Simulation summary

cobalt blue (Al$_2$CoO$_4$), under biaxial strain of +3.6% in the (001) plane, other dimensions fixed by PET-OMat-S (machine-learned potential) (remark: without LO-TO splitting) → highest phonon wavenumber at q = 0 (without LO–TO splitting) 683 cm^-1; vs measured: unstrained Al2CoO4 (Fd-3m): highest zone-centre phonon 751 cm⁻¹ (powder, Raman)
layered perovskite MoSr$_2$O$_4$ [I4/mmm], at 12 GPa by DFT (PBE) → electronic density of states near the Fermi level (within about 0.2 eV) 0.316 states/eV per atom
CuPt-type GaInP$_2$, -1.5% equibiaxial strain in (0001) by DFT-LDA → directional harmonic mean hole mass ⟨1/m$_h$*⟩⁻¹ 0.174 mₑ, total energy per atom referenced to zero strain 5.677 meV/atom, mean in-plane normal stress in the tension-positive convention -2.630 GPa
GeSiCSn [R3m], under uniaxial strain of +1% in the [0001] direction by MACE-MPA-0 (machine-learned potential) → cell volume per atom 18.9 Å^3/atom